Calculated properties

We ran r2SCAN on LiThHg2 (Fm-3m) and found that its volume is 24 Å³/atom. When HfGeO4 (I41/a) is calculated with HSE06, the volume is 10 Å³/atom. Experimentally, it has a volume of 10.34 Å³/atom (diffraction). When Pd5AlSb (Pnma, orthorhombic) is calculated with r2SCAN, the volume is 16 Å³/atom. When Gd3AlO6 (Cmc21) is calculated with r2SCAN+rVV10, the volume is 14 Å³/atom. We ran r2SCAN on Pb8Ti8O23 (Pm, monoclinic) and found that its volume is 13 Å³/atom. When ZnAl10O16 (R3m, rhombohedral) is calculated with r2SCAN0, the volume is 9 Å³/atom. We ran r2SCAN on BiIrO4 (C2/c, monoclinic) and found that its volume is 12 Å³/atom. When BiGeTe3 (R-3, rhombohedral) is calculated with r2SCAN+D4, the volume is 34 Å³/atom.